[r²SCAN] Tl2CuRhF6 (Fm-3m): volume = 14.4 Å³/atom
[r²SCAN] Sc2MgNi (P4/mmm): volume = 19.7 Å³/atom
[r²SCAN] Ag2Cu3Cl8 (P-1, no. 2): volume = 22.4 Å³/atom
[r²SCAN] Zr6CrSn2 (P-62m, no. 189): volume = 22.2 Å³/atom
[r²SCAN] VZn3Ga3 (R-3m, no. 166): volume = 15.5 Å³/atom
[r²SCAN] Cs2Zr(PO4)2 (P-3m1): volume = 18.8 Å³/atom
[r²SCAN] WB2 (Pmmn, no. 59): volume = 9.5 Å³/atom; vs experiment: WB2 (P6/mmm): volume = 8.03 Å³/atom (diffraction)
[r²SCAN+rVV10] Cs2Au2ZrTe4 (C222): volume = 34.9 Å³/atom